Simulation summary

[GGA-PBEsol] Li₅In₄, (0001)-oriented film, approximately 9 Å thick, {111} in cubic notation, with zinc replacing the outermost lithium: work function = 4.36 eV
[GGA-PBEsol] hexagonal Hf₃MoW₂N₆ (P6̄2m, No. 189): volume = 10.6 Å³/atom
[r²SCAN] tetragonal TiTaAl₆ (P4/mmm, No. 123): density of states within about 0.4 eV of the Fermi level = 0.291 states/eV per atom
[GGA-PBE] SrCa2F6 (Immm): calculated smallest direct gap = 7.080 eV
[GGA-PBE] monoclinic Ti₇PtSi₈ (Pm, No. 6): lattice constant a = 6.487 Å, lattice constant b = 3.688 Å, lattice constant c = 9.967 Å
[GGA-PBE] monoclinic Hf₅C₂N₃ (C2/m, No. 12), W dopant on a Hf site (site 3 of 3), W doping level: 20%: density of states within about 0.4 eV of the Fermi level = 0.275 states/eV per atom
[GGA-PBEsol] tetragonal Y₂Sc₃N₅ (I4/mmm, No. 139), (110) face, 4.7 Å thick film: surface energy = 1.11 J/m2
[GGA-PBEsol] rhombohedral Al₇Te₁₀ (R32, No. 155): lattice constant a = 14.39 Å, lattice constant c = 17.87 Å; vs experimental value: a = 14.395, c = 17.932 Å (crystal structure determination)